{"compound": "K-Au-Pb compound K2Au15Pb2", "space_group": "R-3m", "method": "DFT (r2SCAN)", "volume [Å3/atom]": 21}
{"compound": "MnFe7C (manganese iron carbide)", "space_group": "I-4m2", "method": "DFT (r2SCAN)", "volume [Å3/atom]": 11}
{"compound": "monoclinic Cu2SiS3", "method": "hybrid DFT (HSE06)", "magnetization M [μB/atom]": 0.0}
{"compound": "Mg3ZrAu4", "space_group": "Im-3m", "method": "DFT (r2SCAN)", "E_form [eV per atom]": -0.5}
{"compound": "Ba3Pt3F16 (barium platinum fluoride)", "space_group": "P-1", "method": "DFT (r2SCAN)", "volume [Å3/atom]": 15}
{"compound": "YAuTe2 (yttrium gold telluride)", "space_group": "C2/m", "method": "rev-vdW-DF2", "E_form [eV per atom]": -0.8}
{"compound": "Ca2BN2Cl", "space_group": "Pnma", "method": "DFT-PBEsol", "magnetization M [μB/atom]": 0.0}
{"compound": "Sc-Tl compound Sc3Tl2", "space_group": "Immm", "method": "DFT (r2SCAN)", "remark": "the magnetic order is undecided", "highest magnetic moment on any atom [μ_B]": 0.28, "magnetization [T]": 0.00, "spin polarization ratio at the Fermi energy (absolute value) [%]": 0.0, "energy of the lowest non-ferromagnetic order relative to the ferromagnetic state [meV per magnetic atom]": -2.5}
{"compound": "LiLa3As2Te3", "space_group": "P6_3/mcm", "method": "DFT-PBE", "theoretical density [g/cm³]": 6.59, "decomposition energy (negative if stable) [meV atom⁻¹]": 76, "atomization energy per atom [eV per atom]": 4.38, "total DOS at the Fermi energy [per eV per atom]": 0.20}
{"compound": "BaNiNpN3 (barium nickel neptunium nitride)", "space_group": "Cmcm", "method": "DFT (r2SCAN)", "magnetization M [μB/atom]": 0.0}
{"compound": "paraelectric SbSI", "method": "r2SCAN+D4", "magnetization M [μB/atom]": 0.0}
{"compound": "ordered Mg0.75Cd0.25Te", "space_group": "P-43m", "method": "r2SCAN+rVV10", "E_form [eV per atom]": -0.9}
{"compound": "HT-Li3InBr6", "method": "optB86b-vdW", "calculated band gap [eV]": 2.3}
{"compound": "Y3Rh8B6 (yttrium rhodium boride)", "space_group": "Fmmm", "method": "DFT (r2SCAN)", "E_form [eV per atom]": -0.8}
{"compound": "KNbO3 (potassium niobium oxide)", "space_group": "Amm2", "method": "r2SCANh", "calculated E_g (direct) [eV]": 4.25, "theoretical density [g/cm³]": 4.63, "decomposition energy (negative if stable) [meV atom⁻¹]": -94, "experimental value": "density 4.62 g/cm³ (distorted perovskite)"}
{"compound": "Cu2AlBSe4", "space_group": "Pc", "method": "DFT (r2SCAN)", "magnetization M [μB/atom]": 0.0}
{"compound": "NaCaYF6", "space_group": "P312", "method": "DFT (r2SCAN)", "bulk modulus B_0 [GPa]": 55}
{"compound": "(ClOF3)2(Cl2)", "space_group": "P-1", "method": "diffusion Monte Carlo on cohesion (with LDA's fixed nodes)", "E_coh (DMC) [eV per atom]": 1.51}
{"compound": "LuOCl", "space_group": "P4/nmm", "method": "rev-vdW-DF2", "theoretical density [g/cm³]": 7.84, "decomposition energy (negative if stable) [meV atom⁻¹]": 54}
{"compound": "Cs4Mo2O7(O2)", "space_group": "P1", "method": "r2SCAN+U", "magnetization M [μB/atom]": 0.0}
{"compound": "BaSr3MnO5 (barium strontium manganese oxide)", "space_group": "Pmmn", "method": "r2SCAN+U", "highest magnetic moment on any atom [μ_B]": 3.90, "magnetization [T]": 0.00, "energy of the lowest non-ferromagnetic order relative to the ferromagnetic state [meV per magnetic atom]": -61.2}
{"compound": "KWSbO6", "space_group": "Cmc2_1", "method": "DFT (r2SCAN)", "theoretical density [g/cm³]": 5.81, "decomposition energy (negative if stable) [meV atom⁻¹]": 64, "atomization energy per atom [eV per atom]": 5.16, "experimental value": "KWSbO6 (pyrochlore-related, Fd-3m): density 5.4886 g/cm³ (powder, calculated from X-ray cell)"}
{"compound": "Na3VS4 (sodium vanadium sulfide)", "space_group": "P-42_1c", "method": "DFT-PBE", "calculated E_g (direct) [eV]": 1.06}
{"compound": "Ti4TcPtB2 (titanium technetium platinum boride)", "space_group": "I4/mcm", "method": "DFT (r2SCAN)", "magnetization M [μB/atom]": 0.0}
{"compound": "BaAl2Te4", "space_group": "Cccm", "method": "DFT-PBE", "magnetization M [μB/atom]": 0.0}
{"compound": "Ga2B3P5O20", "space_group": "P1", "method": "G₀W₀@r2SCAN", "calculated smallest vertical QP gap minus fundamental QP gap (G₀W₀ without e–h interaction) [eV]": 0.07}
{"compound": "LaCu4P3 (lanthanum copper phosphide)", "space_group": "P4/nmm", "method": "DFT (r2SCAN)", "theoretical density [g/cm³]": 6.57, "decomposition energy (negative if stable) [meV atom⁻¹]": 3, "atomization energy per atom [eV per atom]": 4.27, "total DOS at the Fermi energy [per eV per atom]": 0.143}
{"compound": "VF4 (vanadium fluoride)", "space_group": "P2_1/c", "method": "r2SCANh", "volume [Å3/atom]": 13, "experimental value": "volume 12.83 Å³/atom (diffraction)"}
{"compound": "Gd-Lu-Ga-Al compound GdLuGa2Al4", "space_group": "P4/mmm", "method": "DFT (r2SCAN)", "magnetization M [μB/atom]": 0.0}
{"compound": "Y-Rh compound YRh2", "space_group": "Fd-3m", "method": "DFT-PBE", "magnetization M [μB/atom]": 0.0}
{"compound": "RbCoI3", "space_group": "Pm-3m", "method": "r2SCAN+rVV10", "highest magnetic moment on any atom [μ_B]": 2.40, "magnetization [T]": 0.00}
{"compound": "1T-ZrSe2", "space_group": "P-3m1", "method": "hybrid DFT (HSE06)", "calculated E_g (direct) [eV]": 1.80, "experimental value": "smallest direct gap 1.61 eV"}